Compound & Symmetry & System & expt. & Method & Remark & Result \\
\hline
Ba2SrIn2As4 & P-1, #2 & antimony-for-arsenic substitution (Sb_As) (3-fold site), substituted fraction x = 1/16 & - & HSE06 & - & calculated largest gap near E_F 0.780 eV; calculated occupied-unoccupied gap 0.780 eV \\
ScBi3O6 & P21/c, #14 & neutral vacancy on the bismuth sublattice (V_Bi) (6-fold site), supercell size: 40 atoms & - & HSE06 & - & calculated largest gap near E_F 1.921 eV; calculated occupied-unoccupied gap 0.000 eV \\
SrCaNI & P63mc, #186 & tellurium-for-iodine substitution (Te_I), substituted fraction x = 1/8 & - & r2SCANh & doubtful: a missing or small moment may come from starting with too little spin, or none & calculated largest gap near E_F 2.769 eV; total spin moment per cell 0.000 μ_B; maximum local spin moment 0.000 μ_B \\
Ag3VSe4 & P-43m & neutral Se-on-Ag antisite, 32-atom cell & - & HSE12s & - & calculated largest gap near E_F 0.796 eV; calculated occupied-unoccupied gap 0.796 eV; total spin moment per cell 1 μ_B; maximum local spin moment 1.141 μ_B \\
delafossite CuAlO2 & R-3m & - & - & OFR2 & - & calculated largest gap near E_F 1.976 eV; calculated occupied-unoccupied gap 1.976 eV \\
scheelite-type ZrSiO4 & - & silver-for-silicon substitution (Ag_Si), substituted fraction x = 1/4 & undoped ZrSiO4 (body-centred tetragonal, I41/amd): band gap 6.5 eV (approximate experimental value) & B1WC & - & calculated largest gap near E_F 3.276 eV; calculated occupied-unoccupied gap 1.472 eV; total spin moment per cell 1 μ_B; maximum local spin moment 0.277 μ_B \\
ordered AlP0.8As0.2 & Cm, #8 & neutral antisite arsenic on the phosphorus sublattice (As_P) (site 1 of 4), supercell size: 50 atoms & - & HSE06 & - & calculated largest gap near E_F 2.151 eV; calculated occupied-unoccupied gap 2.151 eV \\
Y2CoS2Te2O14 & P-1 & Hf substituting for Y, 1 in 4 & - & PBEsol & - & calculated largest gap near E_F 1.209 eV; calculated occupied-unoccupied gap 0.056 eV \\
Cd6S5Se & R3, #146 & - & - & HSE06 & - & calculated largest gap near E_F 2.063 eV; calculated occupied-unoccupied gap 2.063 eV \\
ordered Hg0.6Zn0.4Se & Cm, #8 & silver-for-mercury substitution (Ag_Hg) (site 2 of 3), substituted fraction x = 1/9 & - & HSE06 & - & calculated largest gap near E_F 0.342 eV; calculated occupied-unoccupied gap 0.000 eV \\
tetradymite-type Sb2SeTe2 & R-3m, #166 & gallium-for-antimony substitution (Ga_Sb), substituted fraction x = 1/14 & undoped Sb2SeTe2 (R-3m): band gap 0.34 eV (296 K, optical transmission) & HSE06+D3(BJ) & - & calculated largest gap near E_F 0.748 eV; calculated occupied-unoccupied gap 0.748 eV \\
GaS & R-3m, #166 & cobalt-for-gallium substitution (Co_Ga), substituted fraction x = 1/14 & GaS (3-layer polytype, R-3m): band gap 2.55 eV (film, room-temperature photoluminescence) & DD-r2SCANH & doubtful & calculated largest gap near E_F 1.194 eV \\
ordered In0.4Al0.6N & I-4m2, #119 & - & - & DD-PBE0 & - & calculated largest gap near E_F 2.832 eV; calculated occupied-unoccupied gap 2.832 eV \\
Na4NpO5 & I4/m, #87 & neutral vacancy on the oxygen sublattice (V_O) (5-fold site), supercell size: 30 atoms & - & LDA+U & doubtful & calculated largest gap near E_F 1.418 eV \\
K3CrO8 & I-42m, #121 & neutral lithium interstitial defect (Li_i), supercell size: 24 atoms & - & r2SCAN & doubtful & calculated largest gap near E_F 1.405 eV; calculated occupied-unoccupied gap 1.405 eV \\
SrY2F8 & P4/mmm & Cl substituting for F, 1 in 24 & - & HSE06 & - & calculated largest gap near E_F 7.514 eV; calculated occupied-unoccupied gap 7.514 eV \\
HgZn5Te6 & R3 & neutral Zn vacancy (site 1 of 3), 24-atom cell & - & HSE06 & - & calculated largest gap near E_F 1.424 eV; calculated occupied-unoccupied gap 0.000 eV \\
Ga2Al5P4As3 & R3m, #160 & neutral vacancy on the aluminum sublattice (V_Al) (site 1 of 5), supercell size: 42 atoms & - & r2SCAN+rVV10 & doubtful: the moment doesn't fit the electron count, so bands are partly filled on this k-mesh & calculated largest gap near E_F 0.899 eV; calculated occupied-unoccupied gap 0.000 eV \\
In6GaSnP6 & P1 & close pair & - & PBEsol & - & calculated largest gap near E_F 0.274 eV; calculated occupied-unoccupied gap 0.274 eV \\
delafossite AgInO2 & R-3m, #166 & - & band gap 1.92 eV (α, delafossite) & HSE06 & - & calculated largest gap near E_F 1.630 eV; calculated occupied-unoccupied gap 1.630 eV \\
ordered CdS0.75Se0.25 & Pm, #6 & neutral vacancy on the selenium sublattice (V_Se), supercell size: 32 atoms & - & HSE06 & - & calculated largest gap near E_F 2.173 eV; calculated occupied-unoccupied gap 2.173 eV \\
CdCN2 & R-3m, #166 & germanium-for-nitrogen substitution (Ge_N), x_Ge = 12.5% & - & HSE06 & doubtful: the cells may be in different spin or electronic states, so their differences needn't come from the stated change & calculated largest gap near E_F 1.433 eV; calculated occupied-unoccupied gap 0.000 eV \\
cubic TlMnCl3 & - & iodine-for-chlorine substitution (I_Cl), substituted fraction x = 1/18 & - & DD-PBE0 & - & calculated largest gap near E_F 4.710 eV; calculated occupied-unoccupied gap 4.710 eV; total spin moment per cell 0.000 μ_B; maximum local spin moment 4.564 μ_B \\
ordered InSe0.75S0.25 & Pmm2, #25 & - & - & HSE06+D3(BJ) & - & calculated largest gap near E_F 1.269 eV; calculated occupied-unoccupied gap 1.269 eV \\